Q: What does HSE06 give for α-GeSe (Pnma)?
A: The calculated smallest valence-to-conduction band gap at the same k-point is 1.382 eV.
Measurements on GeSe (Pnma) find a smallest direct gap of 1.15 eV (single crystal, room-temperature absorption).

Q: What does PBEsol+U give for a neutral O interstitial in MnO (R-3m) (28-atom cell)?
A: The total spin moment per cell is 2 μB and the largest on-site spin moment is 4.522 μB.

Q: What does PBEsol give for rhombohedral MgSiAs2 (R-3m)?
A: The unit-cell edge length a is 3.627 Å and the lattice parameter c is 19.67 Å.

Task: estimate the SevenNet-l3i5 (machine-learned potential) result for tetragonal Cs2CdF4 (I4/mmm).
Answer: compression modulus 31 GPa

Q: What does r²SCAN0 give for tetragonal MgNi2O4 (I41/a)?
A: The largest on-site spin moment is 0.998 μB.

Q: What does PBEsol give for rhombohedral RbSmTe2 (R-3m)?
A: The total magnetic moment per atom is 1.25 μB/atom.

Q: What does rev-vdW-DF2 give for a neutral I vacancy in 2H-PbI2 (P-3m1) (under -3% of biaxial strain in the (0001) plane, 27-atom cell)?
A: The average outward breathing displacement of the defect's nearest neighbours is -0.214 Å and the maximum displacement of a host atom from its unrelaxed position is 0.273 Å.

Q: What does PW91 give for the Bi_Ge defect (next to 5 Ge and 5 W) in orthorhombic WGeSi (Amm2) (substituted fraction x = 1/8)?
A: The density of electronic states g(E) within roughly 0.4 eV on either side of the Fermi level is 0.235 states/eV per atom.

Q: What does Stillinger-Weber (force field) give for the (11-20) surface of wurtzite ZnS (P63mc) (7.7 Å film)?
A: The E_surf is 1.19 J/m^2.

Q: What does PBE give for orthorhombic Ga2Al2As3P (Fmm2)?
A: The mixing enthalpy with respect to P-4m2 GaAlP2 and P-4m2 GaAlAs2 is 3.936 meV per atom.

Q: What does PBEsol give for a two-dimensional crystal of monoclinic TaMoS2Se2 (Pm) (1-layer) (remark: doubtful: it includes the strain energy of another functional's geometry)?
A: The ΔHf is -0.88 eV atom⁻¹.

Task: estimate the PBEsol result for hexagonal Y4P2Se3 (P-6m2).
Answer: calculated Eg 0.00 eV

Task: estimate the PBEsol result for monoclinic Fe3Co3PdPt2Ni3 (Pm).
Answer: mean interatomic distance between platinum and its 12 nearest neighbouring atoms 2.590 Å and mean interatomic distance between palladium and its 12 nearest neighbouring atoms 2.619 Å

Task: estimate the PBE result for orthorhombic CaSeO3 (Pnma).
Answer: cell volume per atom 15.0 Å³ per atom

Task: estimate the PBE result for phenacite-type Ge3N4.
Answer: unit-cell edge length a 8.127 Å and lattice parameter c 3.113 Å
Measurements on Ge3N4 (P63/m) find a = 8.038, c = 3.074 Å (powder).

Task: estimate the LDA result for the Y_Hf defect in rhombohedral HfTaC2 (R-3m) (substituted fraction x = 1/7).
Answer: unit-cell edge length a 3.182 Å, lattice parameter c 15.70 Å, mean dopant-site bond length (CN = 6) 2.348 Å and atomic volume change ΔΩ/Ω0 1.435 %